spin-polarised G0W0@HSE06 gives CuHgO2 (C2/m) (start: HSE06) a separation between the conduction band edge and the lowest unoccupied d level in G₀W₀ starting from HSE06 of 0.55 eV.
r²SCAN+D4 predicts that the (01-12) surface of AgSbSe2 (R-3m) has a surface energy per unit area of 0.39 J/m².
r2SCAN gives Co$_{2}$CaP$_{2}$ (P$\bar{3}$m1, no. 164) a magnetic moment of 0.00 Bohr magnetons per atom.
r2SCAN gives FeNb11O12 (I4/mmm) a volume of 12.4 Å³/atom.
r2SCAN gives CaBaS$_{2}$ (P6$_{3}$/mmc, no. 194) a D$_{calc}$ of 3.54 g/cm^3, a formation energy with respect to competing phases of 229 meV per atom and a cohesive energy of 4.72 eV/atom.
r2SCAN gives Ta$_{2}$NdRbO$_{6}$ (Pmma, no. 51) (remark: 4f moments left out) a magnetic moment of 0.00 Bohr magnetons per atom.
Experiment gives Tm2S3 (cubic) a band gap of 2.43 eV. r²SCANh gives Tm2S3 (P63/mcm) (remark: 4f levels left out) a theoretical band gap of 2.39 eV.
r2SCAN gives the Fe$_{3}$B$_{4}$(101) surface (Immm, no. 71) a surface energy per unit area of 2.00 J/m².
r²SCAN, Reuss's bound at 300 K predicts that Ta$_{3}$BC$_{2}$ (Cmcm, no. 63) has a r2SCAN Reuss-averaged bulk modulus at 300 K of 306.7 GPa.
r²SCAN+U predicts that RhNiZnO$_{4}$ (Imma, no. 74) has an E$_{form}$ of -1.29 eV/atom.
r2SCAN predicts that NbNi$_{2}$Si (Pnma, no. 62) has an E$_{form}$ of -0.54 eV/atom.
PBEsol+DMFT at 600 K with J = 0.35 eV and a fixed double counting, paramagnetic gives ScCo5Si2 (P4/mmm) (j: 0.35, double counting: fixed, bands: pbesol, kelvin: 600) a theoretical paramagnetic-phase band gap from dynamical mean-field theory of 0.0 eV, an effective mass enhancement from dynamical mean-field theory of 1.66, a Sommerfeld constant per formula unit calculated within DMFT of 66.2 mJ/(mol K²), a largest PM-state long-lived site magnetic moment along one axis calculated with DMFT of 0.61 μ_B and a largest equal-time local moment ⟨m_z²⟩^(1/2) from dynamical mean-field theory (DMFT) of 1.41 μ_B.
r2SCAN predicts that AlGa$_{6}$Mn$_{6}$Si$_{5}$ (P4mm, no. 99) (remark: the magnetic order is undecided) has a magnetic moment of 0.02 Bohr magnetons per atom.
r²SCAN+U predicts that V$_{3}$As$_{2}$O$_{9}$ (P2$_{1}$, no. 4) has a magnetic moment of 0.21 Bohr magnetons per atom.
r2SCAN gives Be$_{4}$CaCN$_{2}$ (P$\bar{3}$m1, no. 164) a magnetic moment of 0.00 Bohr magnetons per atom.
r2SCAN predicts that CaNaSb (F$\bar{4}$3m, no. 216) has a bulk modulus K of 30 GPa.
r2SCAN gives Co4Ni2Cu11 (R-3m) (remark: the magnetic order is undecided) a largest atom-resolved magnetic moment of 1.97 μ_B, a μ_0M_s of 0.53 T, a magnitude of the spin polarisation P at the Fermi energy of 45 % and an E(lowest non-FM order) − E(FM) of 1 meV per magnetic atom.
In experiments on SiO (phase not stated), the density is 2.13 g/cm³. r2SCAN predicts that silicon(II) oxide (I4/mcm, no. 140) has a D$_{calc}$ of 2.09 g/cm^3, a formation energy with respect to competing phases of 345 meV per atom and a cohesive energy of 5.68 eV/atom.
r2SCAN predicts that WScMgNaO$_{6}$ (R3, no. 146) has a shear modulus of 83 GPa and a Young's modulus E of 209 GPa.
r2SCAN predicts that Mo$_{2}$Ta$_{2}$C$_{3}$ (I4/mmm, no. 139) has a volume of 11.8 Å³/atom.
r2SCAN predicts that Ag$_{2}$NiCr (I4/mmm, no. 139) has a magnetic moment of 0.00 Bohr magnetons per atom.
r2SCAN predicts that HfScY$_{2}$La$_{3}$BaO$_{12}$ (P$\bar{1}$, no. 2) has a volume of 14.6 Å³/atom.
r²SCAN+rVV10 predicts that Cd$_{2}$PF (I4$_{1}$/amd, no. 141) has an E$_{form}$ of -0.94 eV/atom.
r2SCAN predicts that LaTm3Se3S3 (I213) (remark: 4f levels left out) has a theoretical band gap of 2.33 eV.
r²SCAN with spin-orbit coupling in second variation gives manganese metatitanate (R3c, no. 161) an orbital moment m$_{L}$ of the most magnetic atom calculated with r²SCAN of -0.002 μ_B.
r²SCAN+D4 gives 1T-vanadium(IV) selenide a sliding barrier ΔE$_{slide}$ of 2.12 meV Å⁻² and a sliding energy barrier (higher value if there are two interlayer gaps) of 2.12 meV Å⁻².
r2SCAN gives Ta3Nb3Ir22 (R3) a D$_{calc}$ of 20.30 g/cm^3, a formation energy with respect to competing phases of 45 meV per atom, a cohesive energy of 7.71 eV/atom and a density of states at the Fermi energy of 0.60 per eV per atom.
Measurements on GaNiMn (hexagonal, low-pressure, P63/mmc) find a bulk modulus of 93.7 GPa (300 K, synchrotron powder XRD in diamond anvil cell). r2SCAN predicts that GaNiMn (I4mm, no. 107) has a bulk modulus K of 133 GPa.
r2SCAN gives Be$_{2}$CoSi (Fm$\bar{3}$m, no. 225) a D$_{calc}$ of 4.81 g/cm^3, a formation energy with respect to competing phases of 271 meV per atom, a cohesive energy of 4.24 eV/atom and a density of states at the Fermi energy of 0.32 per eV per atom.
r2SCAN predicts that TaBa$_{2}$O$_{5}$ (P1, no. 1) has a D$_{calc}$ of 6.97 g/cm^3, a formation energy with respect to competing phases of 21 meV per atom and a cohesive energy of 6.32 eV/atom.
r²SCAN+rVV10 gives Li2PmTl (Fm-3m) (remark: 4f levels left out) a theoretical band gap of 0.00 eV.
r²SCAN+U predicts that SnMnCu$_{2}$O$_{4}$ (P2/m, no. 10) has a bulk modulus K of 133 GPa.